Calculated properties

Task: estimate the r2SCAN+rVV10 result for the P1 Pd1 S1(100) surface in Pbcn.
Answer: ionization potential 5.89 eV

Q: What does r2SCAN+rVV10 give for the F4 Rb1 Sc1(001) surface in Pmmn?
A: The ionization potential is 6.47 eV.

Task: estimate the r2SCAN+U result for the (01-1) surface of SrNi2(PO4)2 in P-1.
Answer: ionization potential 6.93 eV

Q: What does r2SCAN give for the (10-10) surface of AlSiO3 in P-31m?
A: The ionization potential is 6.10 eV.

Q: What does r2SCAN give for the Co1 O4 Sb2(110) surface in P4_2/mbc?
A: The ionization potential is 4.92 eV.

Task: estimate the r2SCAN result for the (010) surface of K2ZnS2 in Ibam.
Answer: ionization potential 3.87 eV

Q: What does r2SCAN give for the B1 Cr3 O6(011) surface in Pnma?
A: The ionization potential is 4.89 eV.

Task: estimate the r2SCAN result for the (010) surface of NaCuZrS3 in Cmcm.
Answer: ionization potential 3.12 eV

Task: estimate the r2SCAN+rVV10 result for the (0001) surface of KScW2O8 in P-3m1.
Answer: ionization potential 7.07 eV

Q: What does r2SCAN+rVV10 give for the As6 Ca5 Sn2(100) surface in Pbam?
A: The ionization potential is 3.37 eV.

Task: estimate the r2SCAN result for the F2 S1 Sr2(01-11) surface in P-3m1.
Answer: ionization potential 4.79 eV

Task: estimate the r2SCAN+rVV10 result for the (1-11) surface of NbSb3O7 in P-1.
Answer: ionization potential 5.29 eV

Task: estimate the r2SCAN result for the Cu2 O2 Ra1(100) surface in I4_1/amd.
Answer: ionization potential 3.19 eV

Q: What does r2SCAN give for the (100) surface of KVO2(TeO4)·H2O in P21/c?
A: The ionization potential is 6.42 eV.

Q: What does r2SCAN give for the (001) surface of Hf(CN2)2 in Pbcn?
A: The ionization potential is 6.30 eV.

Q: What does r2SCAN give for the cubic Rb2KInF6(100) surface?
A: The ionization potential is 6.88 eV.

Q: What does r2SCAN give for the Ag1 Al1 Cd1 Te3(010) surface in Cc?
A: The ionization potential is 5.05 eV.

Q: What does r2SCAN+rVV10 give for the (001) surface of IrSbSe4 in P21/c?
A: The ionization potential is 4.93 eV.

Task: estimate the r2SCAN result for the (110) surface of BeSiP2 in I-42d.
Answer: ionization potential 5.84 eV

Task: estimate the r2SCAN+rVV10 result for the Bi3 Nd1 S6(10-1) surface in P2_1/m (remark: 4f levels left out).
Answer: ionization potential 4.66 eV

Task: estimate the r2SCAN result for the Mg1 Te1(110) surface in F-43m.
Answer: ionization potential 6.11 eV

Q: What does r2SCAN+U give for the Ba1 F7 Mg1 Sc1(10-2) surface in P2_1/c?
A: The ionization potential is 8.91 eV.

Task: estimate the r2SCAN result for the alpha-PbO2-type GeO2(021) surface.
Answer: ionization potential 8.43 eV

Task: estimate the r2SCAN result for the B4 O7 Pb1(010) surface in Pmn2_1.
Answer: ionization potential 6.88 eV

Task: estimate the r2SCAN result for the (010) surface of ScAl3N4 in Pmn21.
Answer: ionization potential 4.47 eV

Q: What does r2SCAN give for the (100) surface of KInTe2 in I4/mcm?
A: The ionization potential is 5.62 eV.

Q: What does r2SCAN give for the Ba2 La2 O5(100) surface in Pbam?
A: The ionization potential is 3.89 eV.

Task: estimate the r2SCAN+rVV10 result for the (11-20) surface of HgZnS2 in R3m.
Answer: ionization potential 5.90 eV

Q: What does r2SCAN+rVV10 give for the Cu1 In3 P2 Te2(001) surface in P-4m2?
A: The ionization potential is 5.66 eV.

Task: estimate the r2SCAN result for the Ca3 Ga1 N3(0001) surface in P6_3/m.
Answer: ionization potential 4.12 eV

In the lab, CeO2 (Fm-3m) shows an ionisation energy of 7.7 eV (film, (111) face, photoelectron spectroscopy).
Task: estimate the r2SCAN result for a (111)-oriented surface of ceria (CeO2) in Fm-3m.
Answer: ionization potential 6.57 eV

Q: What does r2SCAN give for the Ge1 O5 Y2(10-1) surface in C2/c?
A: The ionization potential is 7.18 eV.